{"compound": "Ga₃AlPBiAs₂", "space_group": "Pm", "method": "DFT (PBEsol)", "atomic volume [Å3/atom]": 24.0}
{"compound": "Mg5ZnTe6", "space_group": "P-31m", "system": "+1% uniaxial strain along [0001]", "method": "DFT (PBEsol)", "lowest Γ-point phonon frequency excluding acoustic modes (imaginary reported as negative) [cm-1]": 54.42}
{"compound": "Hf₃SnS₈", "space_group": "P2", "method": "SOGGA11", "ΔE_f [eV atom⁻¹]": -1.09}
{"compound": "ZnPbGeO₄", "space_group": "Pmc2₁", "method": "DFT (PBEsol)", "atomic volume [Å3/atom]": 13.2}
{"compound": "half-Heusler TiIrAs", "space_group": "F-43m", "method": "PET-OMAD-S (machine-learned potential)", "aggregate compressional wave velocity V_P [km/s]": 4.618, "speed of sound (shear waves, polycrystal) [km/s]": 2.182, "Debye temperature derived from elastic moduli [K]": 284.7}
{"compound": "CaLaAuCu", "space_group": "F4̄3m", "method": "DFT (PBEsol)", "atomic volume [Å3/atom]": 23.4}
{"compound": "Y₂Mn₃RuSi₄", "space_group": "C222", "method": "r²SCAN+rVV10", "net magnetization [μB per atom]": 0.79}
{"compound": "wurtzite InP", "system": "uniaxial [11̄00] strain of +1.5%, laterally clamped", "method": "GFN1-xTB (tight binding)", "lowest Γ-point phonon frequency excluding acoustic modes (imaginary reported as negative) [cm-1]": 47.59}
{"compound": "K₂CuIrH₆", "space_group": "P3̄m1", "method": "rev-vdW-DF2", "lowest Γ-point phonon frequency excluding acoustic modes (imaginary reported as negative) [cm-1]": -138.5}
{"compound": "TaNb3Se2", "space_group": "P4mm", "system": "+3% biaxial strain in the (001) plane", "method": "vdW-DF3-opt2", "D(E) averaged from about 0.2 eV below to about 0.2 eV above E_F [states/eV per atom]": 0.552, "E_strain [meV atom⁻¹]": 33.02, "average in-plane normal stress (+ tensile, − compressive) [GPa]": 9.199}
{"compound": "SnPbCdO2Cl2", "space_group": "Cm", "method": "r²SCAN+rVV10", "electron effective mass [m_e]": 0.48}
{"compound": "Na₃VS₂Se₂", "space_group": "Cmm2", "method": "r²SCAN+D3(BJ)-ATM", "total (electronic + ionic) dielectric constant": 3.3}
{"compound": "ordered Mg₂Si₀.₅Ge₀.₅O₄", "space_group": "F4̄3m", "method": "DFT (PBEsol)", "atomic volume [Å3/atom]": 9.8}
{"compound": "NaAg3Cl3Br", "space_group": "P4/mmm", "method": "PET-MAD-S 1.6 (machine-learned potential)", "speed of sound (shear waves, polycrystal) [km/s]": 1.440, "Debye temperature derived from elastic moduli [K]": 171.6}
{"compound": "Mn₂CoIn", "space_group": "F4̄3m", "method": "r²SCAN+rVV10", "remark": "not the ground state", "D(E) averaged from about 0.2 eV below to about 0.2 eV above E_F [states/eV per atom]": 0.724, "mean Fermi velocity ⟨v_F⟩ [10⁵ m/s]": 3.286, "near-E_F spin polarization [%]": -44.73, "largest single-site spin moment (m_max) [Bohr magnetons]": 3.776}
{"compound": "TiRh₄Zn₂Ga", "space_group": "P4/mmm", "method": "PET-OMat-S (machine-learned potential)", "atomic volume [Å3/atom]": 14.0}
{"compound": "KZnP", "space_group": "P6₃/mmc", "system": "with the lattice vectors of RbZnP", "method": "DFT-LDA", "lowest Γ-point phonon frequency excluding acoustic modes (imaginary reported as negative) [cm-1]": 47.65}
{"compound": "MgLu3O", "space_group": "Pm-3m", "method": "PBEsol+SOC", "D(E) averaged from about 0.4 eV below to about 0.4 eV above E_F [states/eV per atom]": 0.664}
{"compound": "ordered Zn₂SbI₀.₅Br₀.₅", "space_group": "I4̄", "system": "with the lattice vectors of Zn₄As₂IBr", "method": "HLE17", "calculated E_g [eV]": 1.72}
{"compound": "Si5C", "space_group": "P3m1", "system": "at 4 GPa", "method": "HSEsol", "atomic volume [Å3/atom]": 15.9}
{"compound": "Si₇C", "space_group": "P4̄m2", "system": "at a pressure of 15 GPa", "method": "HSE06 hybrid DFT", "calculated E_g [eV]": 0.00}
{"compound": "ordered NaBa₀.₅Sr₀.₅Sb", "space_group": "P4̄m2", "system": "with the lattice vectors of Na₂BaSrAs₂", "method": "HISS", "remark": "without LO-TO splitting", "highest-frequency Γ mode without LO–TO splitting [cm-1]": 195}
{"compound": "Ga₃NP₂", "space_group": "P6₃mc", "method": "r2SCAN meta-GGA", "remark": "without LO-TO splitting", "highest-frequency Γ mode without LO–TO splitting [cm-1]": 609}
{"compound": "MgMoCu2", "space_group": "P4/mmm", "method": "PET-OMAD-S (machine-learned potential)", "remark": "without LO-TO splitting", "highest-frequency Γ mode without LO–TO splitting [cm-1]": 264}
{"compound": "Ca₂ScAuO₆", "space_group": "Fm3̄m", "method": "r²SCAN+D3(BJ)", "atomic volume [Å3/atom]": 12.3}
{"compound": "SnGeSi", "space_group": "P3̄m1", "system": "+3.6% [112̄0]/[11̄00] shear strain", "method": "HSE06 hybrid DFT", "remark": "without LO-TO splitting", "highest-frequency Γ mode without LO–TO splitting [cm-1]": 436}
{"compound": "C2N2", "space_group": "Pbca", "method": "vdW-DF3-opt1", "atomic volume [Å3/atom]": 15.3}
{"compound": "orthorhombic LaTaO₄", "system": "-1% [010] uniaxial strain", "measured": "LaTaO4 (Cmc21): a = 3.946, b = 14.706, c = 5.664 Å (diffraction, on the paper's own axes)", "method": "r2SCAN meta-GGA", "a [Å]": 3.954, "b lattice parameter [Å]": 14.57, "c-axis length [Å]": 5.670, "crystal density [g/cm^3]": 7.809, "mean NN distance [Å]": 2.017, "minimum first-shell coordination distance d_min of La [Å]": 2.382}
{"compound": "FeMn₄", "space_group": "I4/m", "system": "at a pressure of 4 GPa", "method": "HISS", "remark": "doubtful: the run may have ended in a false, metastable or unconverged electronic or spin state", "calculated E_g [eV]": 0.00}
{"compound": "AgIn₄Sb", "space_group": "C2/m", "method": "HSE06 hybrid DFT", "remark": "doubtful: it includes the strain energy of another functional's geometry", "ΔE_f [eV atom⁻¹]": 0.08}
{"compound": "MgNb₂Ni₃", "space_group": "P4/mmm", "system": "(001) plane strained biaxially by -1.6%", "method": "PBEsol+SOC", "D(E) averaged from about 0.2 eV below to about 0.2 eV above E_F [states/eV per atom]": 0.662}
{"compound": "PbZrP₂O₈", "space_group": "P3̄m1", "method": "r2SCAN meta-GGA", "lowest Γ-point phonon frequency excluding acoustic modes (imaginary reported as negative) [cm-1]": -68.35}